{"formula": "chalcopyrite LiInSe₂", "xc": "PBE", "atomic volume [Å3/atom]": 27}
{"formula": "theta-Al2O3", "sg": "C2/m", "xc": "PBEsol", "atomic volume [Å3/atom]": 9, "measured": "volume 9.37 Å³/atom (diffraction)"}
{"formula": "ScBi₂AlO₆", "sg": "R3, rhombohedral", "xc": "PBE", "atomic volume [Å3/atom]": 13}
{"formula": "Nd₂ZnTiO₆", "sg": "P4/mmm, tetragonal", "xc": "PBEsol", "atomic volume [Å3/atom]": 12}
{"formula": "ordered AlP₀.₂₅Sb₀.₂₅As₀.₅", "sg": "I-4, tetragonal", "case": "under biaxial strain of +0.8% in the (110) plane", "xc": "r²SCAN", "atomic volume [Å3/atom]": 24}
{"formula": "Hf2ZrGeO8", "sg": "P-4m2", "xc": "SevenNet-l3i5 (machine-learned potential)", "atomic volume [Å3/atom]": 11}
{"formula": "LiPbBr₃", "sg": "Pm-3m, cubic", "xc": "r²SCAN", "atomic volume [Å3/atom]": 41}
{"formula": "CsLiCrO₄", "sg": "F-43m, cubic", "xc": "AM05", "atomic volume [Å3/atom]": 19}
{"formula": "In4NPAs2", "sg": "Cm", "case": "+1% biaxial strain in the (001) plane", "xc": "PET-MAD-S 1.6 (machine-learned potential)", "atomic volume [Å3/atom]": 24}
{"formula": "TaAsCl", "sg": "P6₃mc, hexagonal", "xc": "PBE+D3(BJ)", "atomic volume [Å3/atom]": 20}
{"formula": "Al₃As₂Sb", "sg": "P3m1, trigonal", "xc": "PBEsol", "atomic volume [Å3/atom]": 25}
{"formula": "MnFePtCo", "sg": "Pmmm, orthorhombic", "case": "under biaxial strain of +0.5% in the (100) plane", "xc": "PBEsol", "atomic volume [Å3/atom]": 12}